Ag1 O1 Pt3 [P4/nmm] / r2SCAN / density: 15.80 g/cm3 / energy relative to competing phases: 313 meV/atom / cohesive energy: 4.47 eV per atom / total density of states (TDOS) at EF: 0.76 per eV per atom
Hf1 N3 Zr3 [Pm-3m] / r2SCAN / density: 8.61 g/cm3 / energy relative to competing phases: 97 meV/atom / cohesive energy: 7.02 eV per atom / total density of states (TDOS) at EF: 0.65 per eV per atom
H30 Li6 Mn5 Nb4 [I4] / r2SCAN / computed direct band gap: 0.08 eV
Fe1 Sb2 [Pnnm] / r2SCAN / density: 7.85 g/cm3 / energy relative to competing phases: 76 meV/atom / cohesive energy: 3.18 eV per atom / total density of states (TDOS) at EF: 0.26 per eV per atom [observed: density = 8.27 g/cm³ (marcasite, from X-ray cell)]
Co2As2O7 [P3] / r²SCAN+U / largest atom-resolved magnetic moment: 2.57 μB / μ0M: 0.00 T / lowest energy among non-FM spin configurations, referenced to FM: -10 meV per magnetic atom
Pd5 Tc1 [C2/m] / r2SCAN / largest atom-resolved magnetic moment: 1.94 μB / μ0M: 0.00 T / abs((N_↑ − N_↓)/(N_↑ + N_↓)) at EF: 0.00 % / lowest energy among non-FM spin configurations, referenced to FM: -97 meV per magnetic atom
Al2 Hf1 Nd1 [P63/mmc] / r2SCAN (remark: 4f moments left out; the magnetic order is undecided) / largest atom-resolved magnetic moment: 0.17 μB / μ0M: 0.04 T / abs((N_↑ − N_↓)/(N_↑ + N_↓)) at EF: 41 % / lowest energy among non-FM spin configurations, referenced to FM: 2 meV per magnetic atom
B13 O6 S9 [P321] / r²SCAN+rVV10 / density: 2.44 g/cm3 / energy relative to competing phases: 39 meV/atom / cohesive energy: 5.72 eV per atom
YBe4Al [F-43m], (311) surface / r2SCAN / surface formation energy: 0.9 J m-2
Al1 Mo3 O6 [R32] / r2SCAN / density: 6.82 g/cm3 / energy relative to competing phases: 31 meV/atom / cohesive energy: 5.97 eV per atom / total density of states (TDOS) at EF: 0.09 per eV per atom
V4AlC4 [I4/m], (130) surface / PBEsol / surface formation energy: 1.8 J m-2
Cr3 Ga1 Ge2 Ti3 [P-6] / r2SCAN / density: 6.29 g/cm3 / energy relative to competing phases: 82 meV/atom / cohesive energy: 4.27 eV per atom / total density of states (TDOS) at EF: 0.52 per eV per atom
Cu2 V1 Zn1 [I4/mmm] / r2SCAN / density: 8.03 g/cm3 / energy relative to competing phases: 11 meV/atom / cohesive energy: 3.54 eV per atom / total density of states (TDOS) at EF: 0.47 per eV per atom
BaPtAs2O5 [Pnma] / r2SCAN / net magnetization: 0.0 Bohr magnetons per atom
Mn6 Nb1 V2 [I4/mmm] / r2SCAN / net magnetization: 0.0 Bohr magnetons per atom
Ag2 O3 [Fdd2], nonmagnetic calculation / r2SCAN / computed E_gap: 0.7 eV
Cd1 Ru3 W3 [Cm] / r2SCAN / V/N: 16 Å³/atom
Na1 S2 Sm1 [R-3m], (10-14) facet / r2SCAN / surface formation energy: 0.5 J m-2
La2MnIrN4 [I41/acd] / r2SCAN / V/N: 14 Å³/atom
Bi1 Fe1 O5 Si1 [C2/c], (100) facet / r2SCAN / ionization energy: 6.1 eV
Fe22 Ni7 O40 [P-1] / r²SCAN+U / largest atom-resolved magnetic moment: 3.96 μB / μ0M: 0.38 T / lowest energy among non-FM spin configurations, referenced to FM: -227 meV per magnetic atom
Cu2 Na1 Te3 Ti1 [R3m] / r2SCAN (remark: the magnetic order is undecided) / net magnetization: 0.0 Bohr magnetons per atom
Ga1 Ni1 S4 Sb1 [R-3m] / r²SCAN+rVV10 / density: 4.42 g/cm3 / energy relative to competing phases: 53 meV/atom / cohesive energy: 3.80 eV per atom
AlB2-type VB2 / r2SCAN / V/N: 8 Å³/atom [observed: volume = 7.93 Å³/atom (295 K, diffraction)]
inverse Heusler Fe2CoGe, (210) facet / r2SCAN / surface formation energy: 2.0 J m-2
Cr1 Cu1 Ni2 O6 [R-3m] / r²SCAN+U / formation energy from the elements: -1.1 eV per atom
As2 Pd3 S6 [R3] / rev-vdW-DF2 / net magnetization: 0.0 Bohr magnetons per atom
Cu2 O6 Ru1 Zr1 [Ibca] / r2SCAN / formation energy from the elements: -1.7 eV per atom
Ga1 Sb1 Sn2 [I-42d] / r²SCAN+rVV10 / V/N: 32 Å³/atom
Sc3In3(NO3)2F16 [P-1] / r2SCAN / shear modulus G: 20 GPa / E-modulus: 39 GPa
Gd2SnO5 [Cm] / r²SCAN+rVV10 (remark: the magnetic order is undecided) / net magnetization: 0.2 Bohr magnetons per atom
MnFeB2 [Amm2], double counting: fixed, bands: pbesol, kelvin: 600 / PBEsol+DMFT at 600 K with a fixed double counting / spectral weight on magnetic ions normalised to the total at the poorer edge of the DMFT energy gap, assigned 0 if there is no gap or a broad band sets it: 0.00 %